Computed values

At the PET-OMat-S (machine-learned potential) level, ThPd4Al8 [I4/mmm] shows an elastic tensor component C44 of 54.83 GPa, a Poisson's ratio (Voigt–Reuss–Hill average) of 0.274, a speed of sound (longitudinal, polycrystalline) of 5.573 km s⁻¹, an isotropic aggregate V_S of 3.109 km s⁻¹ and an elastic-constant Debye temperature T_D of 403.2 K.
Measurements on Sn3N4 (Fd-3m) find a Vickers hardness of 11 GPa (load 1 N). According to DFT-PBE, beta-Sn3N4 [P63/m] (remark: doubtful) has an elastic tensor component C44 of 33.38 GPa, a Poisson's ratio (Voigt–Reuss–Hill average) of 0.355, an estimated Vickers hardness (empirical correlation) of 5.201 GPa, a speed of sound (longitudinal, polycrystalline) of 5.187 km s⁻¹, an isotropic aggregate V_S of 2.459 km s⁻¹ and an elastic-constant Debye temperature T_D of 319.3 K.